DFT results

In the lab, YSb (Fm-3m) shows a volume of 29.28 Å³/atom (diffraction). With r2SCAN+rVV10, we obtain for rocksalt YSb a volume of 29.6 Å3/atom.

Measurements on MnTe2 (Pa-3) find a volume of 27.89 Å³/atom (diffraction). Calculations on pyrite-type MnTe2 with rVV10 yield a volume of 25.6 Å3/atom.

With DFT (PBEsol), we obtain for Heusler Pd2TiSn a volume of 16.2 Å3/atom.

Experimentally, PbCuAsS3 (Pmn21) has a volume of 22.44 Å³/atom (diffraction). Calculations on seligmannite (PbCuAsS3) with r2SCAN+D4 yield a volume of 22.7 Å3/atom.

As measured, LiCa3OsO6 (R-3c) has a volume of 12.17 Å³/atom (290 K, diffraction). Calculations on LiCa3OsO6 in R-3c with HSEsol yield a volume of 11.7 Å3/atom.

Experiment gives Co3O4 (Fd-3m) a volume of 9.43 Å³/atom (301 K, diffraction). Calculations on cubic Co3O4 in No. 227 with vdW-DF2 yield a volume of 10.2 Å3/atom.

Measurements on HgSe (F-43m) find a volume of 28.07 Å³/atom (diffraction). With PET-OMat (a learned potential that was trained on PBE), at its own relaxed structure and not DFT's, we obtain for zinc-blende HgSe in F-43m a volume of 30.8 Å3/atom.

Calculations on D019 YAl3 in P63/mmc with r2SCAN+rVV10 yield a volume of 19.5 Å3/atom.

Measurements on YbTe (Fm-3m) find a volume of 32.25 Å³/atom (diffraction). Calculations on B1 YbTe with hybrid DFT (HSE06) yield a volume of 32.8 Å3/atom.

Measurements on CeCo3B2 (P6/mmm) find a volume of 11.23 Å³/atom (diffraction). Calculations on hexagonal CeCo3B2 in No. 191 with r2SCAN0 yield a volume of 12.0 Å3/atom.

Experiment gives PtSe2 (P-3m1) a volume of 20.18 Å³/atom (diffraction). With BLYP, we obtain for PtSe2 in P-3m1 (remark: it relaxed far from the starting structure) a volume of 46.0 Å3/atom.

With DFT (PBE), we obtain for perovskite BaZrS3 in No. 62 a volume of 25.3 Å3/atom.

As measured, LiSrBO3 (P21/c) has a volume of 11.64 Å³/atom (diffraction). Calculations on LiSrBO3 in P21/c with DFT (PBEsol) yield a volume of 11.6 Å3/atom.

With revTPSS, we obtain for Cs2AgBiBr6 double perovskite a volume of 36.6 Å3/atom.

Calculations on Sc3CrO6 in R-3 with DFT (LDA) yield a volume of 10.8 Å3/atom.

In the lab, Cs (Im-3m) shows a volume of 110.45 Å³/atom (5 K, diffraction). Calculations on cubic Cs in No. 229 with BLYP yield a volume of 124.5 Å3/atom.

When Tl2O (R-3m) is measured, the volume is 22.51 Å³/atom (diffraction). Calculations on rhombohedral Tl2O in No. 166 with PET-MAD (a learned potential that was trained on r2SCAN), at its own relaxed structure and not DFT's yield a volume of 23.7 Å3/atom.

In the lab, Cs2CO3 (P21/c) shows a volume of 21.21 Å³/atom (diffraction). With PET-OMATPES (a learned potential that was trained on r2SCAN), at its own relaxed structure and not DFT's, we obtain for monoclinic Cs2CO3 in No. 14 a volume of 21.1 Å3/atom.

In experiments on UB2 (P6/mmm), the volume is 11.28 Å³/atom (diffraction). With LAK, we obtain for hexagonal UB2 in No. 191 a volume of 11.4 Å3/atom.

With optB88-vdW, we obtain for hexagonal Mo5Ge3 in No. 193 a volume of 15.5 Å3/atom.

As measured, LiBa4Ga5Se12 (P-421c) has a volume of 27.35 Å³/atom (93 K, diffraction). Calculations on LiBa4Ga5Se12 in P-421c with r2SCAN+rVV10 yield a volume of 27.5 Å3/atom.

In experiments on NaBa2Cu3S5 (C2/m), the volume is 21.12 Å³/atom (150 K, diffraction). Calculations on monoclinic NaBa2Cu3S5 in No. 12 with B3LYP yield a volume of 22.8 Å3/atom.

Experiment gives KClO3 (P21/m) a volume of 17.05 Å³/atom (diffraction). With r2SCAN+rVV10, we obtain for monoclinic KClO3 a volume of 16.3 Å3/atom.

When NaNbO3 (Pbcm) is measured, the volume is 11.88 Å³/atom (diffraction). Calculations on P-phase NaNbO3 in Pbcm with DFT (PBE) yield a volume of 12.3 Å3/atom.